DFT results

| formula | space group | case | functional | remark | result | lab value |
|---|---|---|---|---|---|---|
| Ga8As7P | P3m1 | -2.4% biaxial strain in the (0001) plane, other dimensions held | PBEsol | without LO-TO splitting | top zone-centre optical mode 374 cm⁻¹ | - |
| rhombohedral BaO3Ti | - | - | SevenNet-l3i5+D3(BJ) (machine-learned potential) | - | heat of formation -3.2 eV/atom | BaO3Ti (P4mm): formation enthalpy -3.441 eV/atom (298 K, Barin's thermochemical tables) |
| HfSiO4 | Cmmm | -1% biaxial strain in the (001) plane | PBE | - | cell parameter a 6.308 Å; unit cell dimension b 6.497 Å; c-axis lattice parameter 2.991 Å; density 7.330 g/cm³; mean distance to the closest neighbouring atom 1.853 Å; minimum first-shell coordination distance d_min of Hf 2.043 Å | unstrained HfSiO4 (tetragonal, I41/amd): density 7 g/cm³ (298 K) |
| CrSiTm4 | P4/mcc, no. 124 | - | PBE | - | cell parameter a 7.127 Å; c-axis lattice parameter 5.778 Å | - |
| GeO4Si | Cmmm, no. 65 | under 1.5 GPa pressure | PET-OMat-S (machine-learned potential) | - | volume 9 Å³/atom | - |
| AgAlRuTi | F-43m, no. 216 | - | PBE | - | density 7.682 g/cm³; mean distance to the closest neighbouring atom 2.711 Å; cell parameter a 6.261 Å; ⟨dNN⟩ (Ti site, 8-fold coordination) 2.711 Å | - |
| cubic perovskite Br3CsSn | - | - | LAK | - | volume 41 Å³/atom | - |
| BaO2SV | Pmm2, no. 25 | +2.25% strain along the [010] axis, no transverse cell relaxation | r2SCAN | - | net magnetic moment μ 0.2 Bohr magnetons per atom | - |
| FeTeSe | Pmn21 | - | LDA | doubtful: the gap is so narrow that the bands may be crossed or inverted | computed min. direct gap 0.484 eV | - |
| rocksalt ClCs | Fm-3m, no. 225 | under 2 GPa pressure | GW (G0W0 from PBE) | - | computed band gap Eg 7.6 eV | ClCs (Pm-3m) at ambient pressure: band gap 8.3 eV |
| F3I | Cmc21, no. 36 | +3% shear deformation between [001] and [010] | rev-vdW-DF2 | - | electron band mass 3.01 m_0 | - |
| Al3Ni2 | P-3m1, no. 164 | in the unit cell of Pt2Al3 | r2SCAN | - | computed band gap Eg 0.0 eV | - |
| HfN3TiV | P3m1, no. 156 | (10-10) in-plane biaxial strain of +1.6% | PBE | - | electronic density of states near the Fermi level (within about 0.2 eV) 0.520 states/eV per atom; E(ε) − E(0) 8.009 meV/atom; direction-averaged in-plane stress σip (positive for tension) 7.920 GPa | - |
| V3B2 | P4/mbm | +4.5% shear strain between [001] and [100] | r2SCAN | - | mean distance to the closest neighbouring atom 2.065 Å; minimum first-shell coordination distance d_min of B 1.786 Å; longest B–neighbour distance in the first coordination sphere 1.786 Å | - |
| B2NP | P-6m2, no. 187 | under 1.5 GPa pressure | vdW-DF | - | computed min. direct gap 0.635 eV | - |
| HfO4W | Cmmm, no. 65 | (001) in-plane biaxial strain of -2.4% | PBE | - | cell parameter a 6.660 Å; unit cell dimension b 6.830 Å; c-axis lattice parameter 3.154 Å; density 9.869 g/cm³; mean distance to the closest neighbouring atom 2.028 Å; minimum first-shell coordination distance d_min of W 1.990 Å | - |